First-principles data

When Hg5S4Te (R3m) is calculated with DFT (r2SCAN) (remark: without LO-TO splitting), the highest phonon wavenumber at q = 0 (without LO–TO splitting) is 276 cm^-1.

We ran DFT-PBEsol on WMo2Cr (F-43m) (-0.75% biaxial strain in the (001) plane) (remark: without LO-TO splitting) and found that its highest phonon wavenumber at q = 0 (without LO–TO splitting) is 266 cm^-1.

When PdPtFeTa (I-4m2) ((001) in-plane biaxial strain of -2%) is calculated with PET-OMat-S (machine-learned potential) (remark: without LO-TO splitting), the highest phonon wavenumber at q = 0 (without LO–TO splitting) is 187 cm^-1.

When AlSbF6 (C2/m) is calculated with SevenNet-0 (machine-learned potential) (remark: without LO-TO splitting), the highest phonon wavenumber at q = 0 (without LO–TO splitting) is 562 cm^-1.

We ran HSEsol on CdCa4Ba (P4/mmm) ((001) in-plane biaxial strain of +1.5%) (remark: without LO-TO splitting) and found that its highest phonon wavenumber at q = 0 (without LO–TO splitting) is 171 cm^-1.

We ran DFT (r2SCAN) on Mg3Sn3S5Te (P3m1) (remark: without LO-TO splitting) and found that its highest phonon wavenumber at q = 0 (without LO–TO splitting) is 372 cm^-1.

We ran DFT (r2SCAN) on AlZn2Pd3 (Cmmm) (with the lattice vectors of Cu3Zn2Al) (remark: without LO-TO splitting) and found that its highest phonon wavenumber at q = 0 (without LO–TO splitting) is 351 cm^-1.

When MnPb2 (I4/mcm) (+4.5% shear strain between [110] and [001]) is calculated with DFT (r2SCAN) (remark: without LO-TO splitting), the highest phonon wavenumber at q = 0 (without LO–TO splitting) is 162 cm^-1.

We ran GFN1-xTB (tight binding) on Mo3SSe4Te (Cm) (remark: doubtful: it relaxed to a cell whose proportions differ from the given one's by over 8%; without LO-TO splitting) and found that its highest phonon wavenumber at q = 0 (without LO–TO splitting) is 334 cm^-1.

When Hf3S3Se2Te (P3m1) ((0001) in-plane biaxial strain of +2.25%) is calculated with rVV10 (remark: without LO-TO splitting), the highest phonon wavenumber at q = 0 (without LO–TO splitting) is 290 cm^-1.

We ran PET-OMAD-S (machine-learned potential) on γ-CuI (F-43m) (at p = 1 GPa) (remark: without LO-TO splitting) and found that its highest phonon wavenumber at q = 0 (without LO–TO splitting) is 152 cm^-1. As measured, CuI (zinc blende (gamma), F-43m) at ambient pressure has a highest zone-centre phonon of 133.3 cm⁻¹ (single crystal, 10 K, first-order Raman scattering).

We ran hybrid DFT (HSE06) on CdAuNi2 (P4/mmm) (remark: without LO-TO splitting) and found that its highest phonon wavenumber at q = 0 (without LO–TO splitting) is 218 cm^-1.

When B2NP (Pmn2_1) (at p = 12 GPa) is calculated with DFT-PBEsol (remark: without LO-TO splitting), the highest phonon wavenumber at q = 0 (without LO–TO splitting) is 1051 cm^-1.

When Zr2Se (P63/mmc) is calculated with DFT (r2SCAN) (remark: without LO-TO splitting), the highest phonon wavenumber at q = 0 (without LO–TO splitting) is 243 cm^-1.

When AgAlF6 (R-3) is calculated with DFT-PBEsol (remark: doubtful: the cells may be in different spin or electronic states, so their differences needn't come from the stated change; without LO-TO splitting), the highest phonon wavenumber at q = 0 (without LO–TO splitting) is 555 cm^-1.

When SnCdCuAgSeS3 (P1) ((010) in-plane biaxial strain of +3%) is calculated with DFT (r2SCAN) (remark: without LO-TO splitting), the highest phonon wavenumber at q = 0 (without LO–TO splitting) is 306 cm^-1.

We ran DFT (r2SCAN) on MgCd2Hg2Te5 (R3m) (remark: without LO-TO splitting) and found that its highest phonon wavenumber at q = 0 (without LO–TO splitting) is 257 cm^-1.

We ran HSE06+D3 on MgPb2I6 (P-31m) (remark: without LO-TO splitting) and found that its highest phonon wavenumber at q = 0 (without LO–TO splitting) is 189 cm^-1.

When H2HgNCl (Pmma) (-1% uniaxial strain parallel to [010]) is calculated with rVV10 (remark: without LO-TO splitting), the highest phonon wavenumber at q = 0 (without LO–TO splitting) is 3238 cm^-1.

We ran r2SCAN+D3(BJ) on ReTaS2Se2 (P3m1) (remark: without LO-TO splitting) and found that its highest phonon wavenumber at q = 0 (without LO–TO splitting) is 388 cm^-1.

We ran DFT (r2SCAN) on Ag2B2STe2Se (C2) (remark: without LO-TO splitting) and found that its highest phonon wavenumber at q = 0 (without LO–TO splitting) is 626 cm^-1.

We ran DFT (r2SCAN) on PdNi (R-3m) (remark: without LO-TO splitting) and found that its highest phonon wavenumber at q = 0 (without LO–TO splitting) is 274 cm^-1.

We ran PET-OMAD-S (machine-learned potential) on GaAl2PBi2 (P3m1) (remark: without LO-TO splitting) and found that its highest phonon wavenumber at q = 0 (without LO–TO splitting) is 398 cm^-1.

We ran HSE12+SOC on SnNi2Au (P4/mmm) (remark: without LO-TO splitting) and found that its highest phonon wavenumber at q = 0 (without LO–TO splitting) is 217 cm^-1.